Simulation summary

[DFT-PBEsol] ZrNb3CN3 (Pm, monoclinic), -2.4% isotropic strain within the (001) plane: cell parameter a = 5.131 Å, cell length b = 2.957 Å, c-axis lattice parameter = 5.531 Å, crystallographic density Dx = 8.388 g/cm³, average nearest-neighbor distance = 2.174 Å, shortest Zr–neighbor distance in the first coordination shell = 2.228 Å
[DFT-PBEsol] B4NPAs2 (R3m, rhombohedral): cell parameter a = 3.169 Å, c-axis lattice parameter = 30.89 Å, crystallographic density Dx = 4.415 g/cm³, average nearest-neighbor distance = 1.855 Å
[DFT-PBEsol] SnTiSe4, nanosheet: cell parameter a = 3.578 Å, cell length b = 6.522 Å, average nearest-neighbor distance = 2.583 Å, thickness between the outermost atoms = 3.149 Å
[DFT-PBEsol] HgMoTa2 (Fm-3m, cubic), pressurized to 4 GPa: cell parameter a = 6.501 Å, crystallographic density Dx = 15.92 g/cm³, average nearest-neighbor distance = 2.815 Å, shortest Ta–neighbor distance in the first coordination shell = 2.815 Å, first-shell Ta bond distance (max.) = 2.815 Å, volume change = -1.797 %
[DFT-PBE] CrWO6, nanosheet: cell parameter a = 3.585 Å, cell length b = 3.901 Å, average nearest-neighbor distance = 1.725 Å, thickness between the outermost atoms = 6.215 Å, shortest Cr–neighbor distance in the first coordination shell = 1.575 Å, first-shell Cr bond distance (max.) = 1.603 Å
[DFT-PBE] Ni3CoSi8 (Pmmm, orthorhombic), +1% isotropic strain within the (001) plane: cell parameter a = 3.867 Å, cell length b = 5.455 Å, c-axis lattice parameter = 7.598 Å, crystallographic density Dx = 4.763 g/cm³, average nearest-neighbor distance = 2.333 Å, shortest Si–neighbor distance in the first coordination shell = 2.317 Å
[DFT-PBE] MoS3, nanosheet, uniaxial strain εxx = +1.5%, x ∥ shortest lattice vector: cell parameter a = 4.497 Å, average nearest-neighbor distance = 2.198 Å, shortest S–neighbor distance in the first coordination shell = 2.115 Å, first-shell S bond distance (max.) = 2.863 Å
[DFT-r2SCAN] InCo2Sb (P2_1, monoclinic), uniaxial strain ε = +1.5% along [001]: cell parameter a = 4.943 Å, cell length b = 4.924 Å, c-axis lattice parameter = 5.093 Å, crystallographic density Dx = 9.519 g/cm³, average nearest-neighbor distance = 2.520 Å, shortest Co–neighbor distance in the first coordination shell = 2.490 Å
[DFT-PBEsol] SnGeSi (Cm): cell parameter a = 13.70 Å, cell length b = 4.150 Å, c-axis lattice parameter = 5.895 Å, crystallographic density Dx = 4.802 g/cm³, average nearest-neighbor distance = 2.454 Å, lattice angle β of the conventional cell = 115.1 degrees
[DFT-PBEsol] cubic CsSnBr3 (Pm-3m), +2.4% biaxial strain in the (111) plane: cell parameter a = 5.788 Å, crystallographic density Dx = 4.215 g/cm³, average nearest-neighbor distance = 3.119 Å, shortest Br–neighbor distance in the first coordination shell = 2.894 Å, first-shell Br bond distance (max.) = 2.894 Å, perpendicular strain ε⊥ along the (111) normal = -3.041 %; vs experiment: unstrained CsSnBr3 (Pm-3m): a = 5.804 Å (powder, 300 K)
[DFT-PBE] Zn2MgO3 (Cm, monoclinic): cell parameter a = 17.08 Å, cell length b = 3.298 Å, c-axis lattice parameter = 5.249 Å, crystallographic density Dx = 4.561 g/cm³, average nearest-neighbor distance = 1.995 Å, lattice angle β of the conventional cell = 90.00 degrees
[DFT-r2SCAN] Hf3Ge2 (P4/mbm, tetragonal), uniaxial strain ε = +3.6% along [110]: cell parameter a = 7.219 Å, c-axis lattice parameter = 3.656 Å, crystallographic density Dx = 11.88 g/cm³, average nearest-neighbor distance = 2.726 Å, shortest Hf–neighbor distance in the first coordination shell = 2.711 Å, first-shell Hf bond distance (max.) = 2.864 Å; vs experiment: unstrained Hf3Ge2 (U3Si2 type, P4/mbm): a = 7.06, c = 3.72 Å
[DFT-PBE] PbTiSr2O6 (P4/mmm, tetragonal): cell parameter a = 4.125 Å, c-axis lattice parameter = 8.200 Å, crystallographic density Dx = 6.263 g/cm³, average nearest-neighbor distance = 2.162 Å
[DFT-PBE] alpha-Si3N4 (P31c, trigonal), -3% isotropic strain within the (0001) plane: cell parameter a = 7.579 Å, c-axis lattice parameter = 5.762 Å, crystallographic density Dx = 3.251 g/cm³, average nearest-neighbor distance = 1.717 Å, shortest N–neighbor distance in the first coordination shell = 1.706 Å, first-shell N bond distance (max.) = 1.747 Å; vs experiment: unstrained Si3N4 (P31c): a = 7.752, c = 5.619 Å; unstrained Si3N4 (α, P31c): density = 3.18 g/cm³ (ceramic, sintered)
[DFT-r2SCAN] cubic BiRb3 (Fm-3m, cubic): cell parameter a = 9.004 Å, crystallographic density Dx = 4.235 g/cm³, average nearest-neighbor distance = 3.899 Å; vs experiment: a = 8.98 Å (powder, X-ray diffraction), density = 4.27 g/cm³ (cubic, X-ray density)
[DFT-PBEsol] Mg2GeSiO6 (Cc, monoclinic): cell parameter a = 10.31 Å, cell length b = 8.856 Å, c-axis lattice parameter = 5.410 Å, crystallographic density Dx = 3.573 g/cm³, average nearest-neighbor distance = 1.747 Å, lattice angle β of the conventional cell = 112.6 degrees
[PBE+D3(BJ)] Mo2WNbSe8 (P3m1, trigonal), -2% isotropic strain within the (0001) plane: cell parameter a = 3.247 Å, c-axis lattice parameter = 25.56 Å, crystallographic density Dx = 7.828 g/cm³, average nearest-neighbor distance = 2.534 Å, shortest W–neighbor distance in the first coordination shell = 2.530 Å, first-shell W bond distance (max.) = 2.530 Å
[DFT-PBE] Hg4CdTe5 (I-4m2, tetragonal): cell parameter a = 4.718 Å, c-axis lattice parameter = 33.04 Å, crystallographic density Dx = 7.011 g/cm³, average nearest-neighbor distance = 2.878 Å, shortest Cd–neighbor distance in the first coordination shell = 2.871 Å, first-shell Cd bond distance (max.) = 2.871 Å
[DFT-r2SCAN] ZrHfO4 (I-4m2, tetragonal): cell parameter a = 4.003 Å, c-axis lattice parameter = 10.62 Å, crystallographic density Dx = 6.512 g/cm³, average nearest-neighbor distance = 2.066 Å, shortest Hf–neighbor distance in the first coordination shell = 2.062 Å, first-shell Hf bond distance (max.) = 2.128 Å
[rev-vdW-DF2] hexagonal BN, uniaxial strain ε = -1.5% along [1-100]: cell parameter a = 2.484 Å, c-axis lattice parameter = 6.541 Å, crystallographic density Dx = 2.336 g/cm³, average nearest-neighbor distance = 1.433 Å, shortest N–neighbor distance in the first coordination shell = 1.433 Å, first-shell N bond distance (max.) = 1.445 Å; vs experiment: unstrained BN (hexagonal (layered), P63/mmc): a = 2.504, c = 6.661 Å; unstrained BN (hexagonal, P63/mmc): density = 2.26 g/cm³ (polycrystal, pyrolytic BN, zero porosity)
[DFT-PBEsol] CuBr, nanosheet: cell parameter a = 3.862 Å, average nearest-neighbor distance = 2.453 Å, thickness between the outermost atoms = 3.588 Å
[DFT-PBE] ZnNa2S2 (P2_1/c, monoclinic): cell parameter a = 8.925 Å, cell length b = 7.085 Å, c-axis lattice parameter = 6.911 Å, crystallographic density Dx = 2.672 g/cm³, average nearest-neighbor distance = 2.518 Å, lattice angle β of the conventional cell = 93.48 degrees
[PBE+D3(BJ)] Ga3InSe3S (P3m1, trigonal), +1.2% isotropic strain within the (0001) plane: cell parameter a = 3.839 Å, c-axis lattice parameter = 15.93 Å, crystallographic density Dx = 4.842 g/cm³, average nearest-neighbor distance = 2.491 Å, shortest Ga–neighbor distance in the first coordination shell = 2.447 Å, first-shell Ga bond distance (max.) = 2.627 Å
[PBE+U] CaNi2B2O7 (R-3c): cell parameter a = 4.932 Å, c-axis lattice parameter = 47.58 Å
[DFT-PBEsol] K6CSe (P-6m2, hexagonal): cell parameter a = 5.676 Å, c-axis lattice parameter = 9.890 Å, crystallographic density Dx = 1.959 g/cm³, average nearest-neighbor distance = 3.139 Å
[DFT-PBEsol] RuMo (P-6m2, hexagonal), +1.6% isotropic strain within the (0001) plane: cell parameter a = 2.783 Å, c-axis lattice parameter = 4.356 Å, crystallographic density Dx = 11.19 g/cm³, average nearest-neighbor distance = 2.707 Å, shortest Mo–neighbor distance in the first coordination shell = 2.707 Å, first-shell Mo bond distance (max.) = 2.783 Å
[DFT (LDA)] K2Cs (P6_3/mmc, hexagonal), -2% isotropic strain within the (0001) plane: cell parameter a = 8.299 Å, c-axis lattice parameter = 14.46 Å, crystallographic density Dx = 1.626 g/cm³, average nearest-neighbor distance = 4.398 Å, shortest Cs–neighbor distance in the first coordination shell = 4.877 Å, first-shell Cs bond distance (max.) = 5.413 Å
[DFT-PBE] FeB-type TiSi (Pnma), +1.5% uniaxial strain along [010]: cell parameter a = 6.490 Å, cell length b = 3.703 Å, c-axis lattice parameter = 5.000 Å, crystallographic density Dx = 4.199 g/cm³, average nearest-neighbor distance = 2.496 Å, shortest Ti–neighbor distance in the first coordination shell = 2.570 Å; vs experiment: TiSi (Pnma): a = 6.55, b = 3.64, c = 4.99 Å (published cell of synthetic TiSi, on the paper's own axes); unstrained TiSi (Pnma): density = 4.21 g/cm³ (X-ray)
[rev-vdW-DF2] SnZnO2 (P4mm, tetragonal): cell parameter a = 3.882 Å, c-axis lattice parameter = 4.582 Å, crystallographic density Dx = 5.197 g/cm³, average nearest-neighbor distance = 2.072 Å
[PBE+D3(BJ)] BiCdO2Cl (P2_1/m, monoclinic), uniaxial strain ε = -1% along [001]: cell parameter a = 6.109 Å, cell length b = 4.217 Å, c-axis lattice parameter = 7.529 Å, crystallographic density Dx = 6.773 g/cm³, average nearest-neighbor distance = 2.255 Å, shortest Cl–neighbor distance in the first coordination shell = 2.534 Å; vs experiment: BiCdO2Cl (P21/m): a = 7.588, b = 4.14, c = 6.059 Å (293 K, powder X-ray diffraction, on the paper's own axes)
[DFT-PBE] Nb2AsP (Pc, monoclinic), uniaxial strain ε = +0.5% along [010]: cell parameter a = 4.822 Å, cell length b = 4.844 Å, c-axis lattice parameter = 6.258 Å, crystallographic density Dx = 7.181 g/cm³, average nearest-neighbor distance = 2.567 Å, shortest P–neighbor distance in the first coordination shell = 2.558 Å
[DFT-PBE] ZnCd3Se4 (P-43m): cell parameter a = 6.083 Å, crystallographic density Dx = 5.300 g/cm³, average nearest-neighbor distance = 2.572 Å